Calculated properties

Calculations on Li2MoO4 (Pmn21) (no spin) with r2SCAN yield a shear modulus of 16 GPa and an E of 41 GPa.

Calculations on RbFeAlF7 (#99) with r2SCAN yield a mass density of 3.52 g/cm3, an energy above the convex hull of competing phases of 29 meV per atom and an atomization energy per atom of 4.73 eV per atom.

Calculations on Mg3NiS4 (#221) with r2SCANh yield a magnetic moment per atom of 0.00 μB per atom.

With r2SCAN+D4, we obtain for (PBr3)(P4O9) (#160) a formation energy of -1.63 eV per atom.

Calculations on CsHgScF6 (#47) with a learned potential, harmonic, on a structure that the potential relaxed and DFT didn't yield a lowest zone-center optical phonon frequency (MLIP, imaginary shown as negative) of -35 cm^-1, an ω_max(Γ) (MLIP, no LO-TO splitting) of 569 cm^-1, a lowest vibrational wavenumber among modes that double the unit cell (machine-learned force field, negative when imaginary) of -48 cm^-1, an imaginary soft-mode frequency from an ML potential (most negative value, 0 if none) of -48 cm^-1 and a MLIP maximum phonon frequency of 605 cm^-1.

Calculations on SrTiO3 (I4cm) with r2SCAN yield a mass density of 5.10 g/cm3 and an atomization energy per atom of 6.45 eV per atom. When SrTiO3 (Pm-3m) is measured, the density is 5.13 g/cm³ (synthetic).

Calculations on CdTa2O6 (#136) with HSE06 yield a calculated bandgap of 4.27 eV.

With r2SCAN, we obtain for SrZn2N2 (#164) a mass density of 6.10 g/cm3, an energy above the convex hull of competing phases of -6 meV per atom and an atomization energy per atom of 3.29 eV per atom.

With r2SCAN, we obtain for Ba2CaWO6 (Fm-3m) a magnetic moment per atom of 0.00 μB per atom.

With PET-OMat, quasi-harmonic to first order, on a structure that the potential relaxed and DFT didn't, we obtain for LaTiOsO6 (#12) an average linear thermal expansion coefficient at room temperature (machine-learning potential) of 7.2 ×10⁻⁶ K⁻¹, an average coefficient of linear thermal expansion between 300 and 1000 K from a machine-learned interatomic potential of 8.3 ×10⁻⁶ K⁻¹, a thermodynamic Grüneisen parameter at room temperature computed with a machine-learned interatomic potential of 1.33 and a thermal pressure coefficient at room temperature from a machine-learning potential of 3.30 MPa/K.

Calculations on HfCl3 (#59) with r2SCAN+rVV10 yield a magnetic moment per atom of 0.00 μB per atom.

With PBE, we obtain for YAuH2 (P-6m2) a magnetic moment per atom of 0.00 μB per atom.

Calculations on Rb2Na3InS4 (P42/mcm) with PBE yield a mass density of 2.69 g/cm3, an energy above the convex hull of competing phases of 20 meV per atom and an atomization energy per atom of 2.97 eV per atom.

With PBE, we obtain for LiBe2(BO3)F2 (#1) a magnetic moment per atom of 0.00 μB per atom.

With r2SCAN+U, we obtain for CdMnCl4 (Fdd2) a formation energy of -1.48 eV per atom.

With PBE, we obtain for K2TiS3 (#15) a V/N of 27.2 Å³/atom.

Calculations on Na2BaMn(PO4)2 (#164) with r2SCAN+U yield a volume change upon sodium uptake relative to the sodium-free structure of 17.7 %, an average potential vs. Na metal for complete Na removal of 3.20 V, an average binding energy of the Na atoms of 3.20 eV per atom, a ΔE vs. competing phases (all Na extracted) of -41 meV per atom and an average deinsertion voltage V_av (100% of Na removed) of 3.20 V.

With r2SCAN, we obtain for Na3Mg2Cd4P5 (#166) a magnetic moment per atom of 0.00 μB per atom.

Calculations on K2AgHgCl6 (P21/c) with r2SCAN+rVV10 yield a magnetic moment per atom of 0.00 μB per atom.

With PBE, we obtain for KBaVS4 (#11) a mass density of 2.84 g/cm3, an energy above the convex hull of competing phases of -53 meV per atom and an atomization energy per atom of 4.32 eV per atom.

Calculations on KVMoF6 (#47) with r2SCAN+rVV10 yield a formation energy of -2.87 eV per atom.

Calculations on A15 V3Rh with PBE yield a V/N of 13.6 Å³/atom. Experiment gives it a volume of 13.54 Å³/atom (diffraction).

With r2SCAN+rVV10, we obtain for MnPdAs (#189) a formation energy of -0.43 eV per atom.

With r2SCAN, we obtain for Sc3Ni2Cu5Zn4 (#166) a V/N of 13.9 Å³/atom.